| compound | symmetry | system | theory | remark | result | observed |
|---|---|---|---|---|---|---|
| Zr2Cu2Al | Cmmm | - | DFT (r2SCAN) | - | average vacancy-set energy 1.78 eV | - |
| Ca5Si3 | I4/mcm | (102) slab | DFT (r2SCAN) | - | surface energy per unit area 0.82 J/m² | - |
| Mg2RhCu3 | R-3m | (11-23) slab | r2SCAN+rVV10 | - | work function 4.18 eV | - |
| RbAuO2 | Cmcm | - | DFT (r2SCAN) | - | volume per atom 21.6 Å3/atom | volume = 20.89 Å³/atom (diffraction) |
| Bi3AsTe6 | R3m | - | DFT (r2SCAN) | - | energy separation between the CBM and the opposite-spin conduction band edge 0.00 eV; energy of the next band above the CBM at the same k-point, relative to the CBM 0.20 eV; closest approach in energy of the top valence band to the next lower band around the VBM 0.31 eV; smallest principal effective mass of holes 0.07 m₀; maximum eigenvalue of the hole effective-mass tensor 0.26 m₀; abs(E_v↑ − E_v↓) 0.00 eV | - |
| orthorhombic SiP | Cmc21 | - | the study of doping limits (r2SCAN+rVV10, against HSE06's band edges) | - | n-type Fermi-level limit below E_C -0.49 eV; Fermi-level limit for hole doping, measured upward from the top of the valence band -0.30 eV | - |
| Hf4Ir2In5 | P2/m | - | DFT (r2SCAN) | - | net spin moment 0.00 μB per atom | - |
| Mg24Ni7CoO32 | Pm-3m | - | r2SCAN+U | - | incompressibility 177 GPa | - |
| Fe6Co | R-3m | (01-12) slab | DFT (r2SCAN) | - | work function 3.79 eV | - |
| Zr3Si | P42/n | - | DFT (PBEsol) | - | incompressibility 122 GPa | - |
| CuSn2Sb3 | P-3m1 | - | r2SCAN+rVV10 | - | net spin moment 0.00 μB per atom | - |
| Mn3OF5 | C2/m | - | r2SCAN+U | - | density ρ 4.08 g/cm^3; energy relative to competing phases 21 meV/atom | - |
| NiZnGa | I4/mmm | (001) slab, nonmagnetic calculation | r2SCAN+rVV10 | - | work function 3.64 eV | - |
| Ni27GaSi26 | Pm-3m | - | DFT (r2SCAN) | - | net spin moment 0.00 μB per atom | - |
| DyPdGa2 | Cmcm | - | DFT (r2SCAN) | - | density ρ 9.32 g/cm^3; energy relative to competing phases -26 meV/atom; electronic density of states at the Fermi level N(E_F) 0.38 per eV per atom | - |
| NdNi6Ge4 | P-6m2 | - | DFT (r2SCAN) | - | density ρ 8.64 g/cm^3; energy relative to competing phases 19 meV/atom; electronic density of states at the Fermi level N(E_F) 0.61 per eV per atom | - |
| NaErTi2O6 | Pmc21 | - | TASK | 4f levels left out | calculated bandgap energy 3.75 eV | - |
| LaHfSbO6 | P312 | - | hybrid DFT (HSE06) | - | calculated bandgap energy 5.20 eV | - |
| Ba2GaSe4 | P21/c | - | r2SCAN+rVV10 | - | incompressibility 36 GPa | - |
| Sr7Sn3O2 | Cmmm | (010) surface | DFT (r2SCAN) | - | surface energy per unit area 0.37 J/m² | - |
| Hg27SeS26 | F-43m | - | HSEsol | - | volume per atom 25.1 Å3/atom | - |
| HgCd2O3 | Immm | - | DFT (r2SCAN) | - | volume per atom 13.5 Å3/atom | - |
| LaBiV2O8 | I-4m2 | - | hybrid DFT (HSE06) | - | calculated minimum direct band gap 4.81 eV; density ρ 5.43 g/cm^3; energy relative to competing phases 6 meV/atom | - |
| Ca3TeO6 | R-3 | - | derived from HSE06, and from the study of self-trapping (r2SCAN, with the carrier's self-interaction removed), with any spin-orbit correction | - | calculated energy gap, corrected for any spin-orbit coupling, minus the depth of the self-trapped hole (STH) state measured from the VBM 2.90 eV | - |
| Zr3N4 | Pnma | (101) slab | DFT (r2SCAN) | - | surface energy per unit area 1.71 J/m² | - |
| SrMg4Sn2 | P42/mnm | (201) slab | DFT (r2SCAN) | - | surface energy per unit area 0.71 J/m² | - |
| Zn3In2Se6 | R3 | - | r2SCAN+rVV10 | - | calculated bandgap energy 1.36 eV | - |
| Sr2Rh3Zn | R-3m | (0001) slab | DFT (r2SCAN) | - | surface energy per unit area 1.02 J/m² | - |
| Al8SbAs7 | F-43m | (110) surface | HSE06, as a correction to r2SCAN+rVV10 | - | HSE06 depth of the valence band maximum below the vacuum level 5.56 eV; HSE06 electron affinity of the most stable surface 3.92 eV | - |
| TiNb2B4 | Immm | (112) slab | DFT (r2SCAN) | - | surface energy per unit area 3.14 J/m² | - |
| CoNiSi3 | P63mc | - | DFT (r2SCAN) | - | E_form -0.34 eV per atom | - |
| ZrTi2O6 | P1 | - | DFT (r2SCAN) | - | elastic shear modulus 68 GPa; Young's modulus (Y) 180 GPa | - |